First-principles data

Q: What does DFT-LDA give for In4GaSb5 (R3m) (at 6 GPa)?
A: The V/N is 30 Å³ per atom.

Task: estimate the r2SCAN meta-GGA result for Ba2LaCu2TlO7 (Pmm2).
Answer: V/N 15 Å³ per atom

Task: estimate the DFT (PBEsol) result for orthorhombic N5 Sc4 Y1 (Immm, no. 71) (-0.8% equibiaxial strain in (001)).
Answer: V/N 12 Å³ per atom

Q: What does DFT (PBE) give for orthorhombic Ni3 Ru3 Ta2 (Pmmm, no. 47)?
A: The V/N is 14 Å³ per atom.

Task: estimate the DFT (PBEsol) result for rhombohedral As1 Ga4 In1 P4 (R3m, no. 160).
Answer: V/N 22 Å³ per atom

Q: What does MACE-MPA-0 (machine-learned potential) give for SnSiO4 (I-4)?
A: The V/N is 19 Å³ per atom.

Task: estimate the DFT (PBE) result for tetragonal Mo3 P1 (I-42m, no. 121) (+1% equibiaxial strain in (001)).
Answer: V/N 15 Å³ per atom
Measurements on unstrained Mo3 P1 (I-42m) find a volume of 14.46 Å³/atom (173 K, diffraction).

Q: What does MACE-MPA-0 (machine-learned potential) give for cubic Ca1 O24 Pb7 Zr8 (Pm-3m, no. 221)?
A: The V/N is 15 Å³ per atom.

Q: What does DFT (PBEsol) give for CsCl-type NiMn?
A: The V/N is 12 Å³ per atom.
In experiments on NiMn (Pm-3m), the volume is 13.23 Å³/atom (diffraction).

Q: What does PET-MAD-S 1.6 (machine-learned potential) give for HfPbGeSiO8 (P-1)?
A: The V/N is 11 Å³ per atom.

Q: What does SevenNet-l3i5 (machine-learned potential) give for La2FeAlO6 (Fm-3m) (at 6 GPa)?
A: The V/N is 11 Å³ per atom.

Task: estimate the DFT (PBE) result for Si2N2O (Cmc21) (-0.5% biaxial strain in the (001) plane).
Answer: V/N 12 Å³ per atom
Measurements on unstrained Si2N2O (Cmc21) find a volume of 11.81 Å³/atom (diffraction).

Task: estimate the DFT-LDA result for orthorhombic O4 Ta1 W1 (Cmmm, no. 65).
Answer: V/N 11 Å³ per atom

Task: estimate the DFT (PBE) result for monoclinic Cd1 Mg1 O4 Zn2 (Pm, no. 6).
Answer: V/N 13 Å³ per atom

Task: estimate the DFT (PBE) result for trigonal B1 In1 N2 (P3m1, no. 156).
Answer: V/N 11 Å³ per atom

Q: What does DFT (PBEsol) give for Ba2HfZrO6 (P4/mmm) (-1.5% uniaxial strain along [110])?
A: The V/N is 14 Å³ per atom.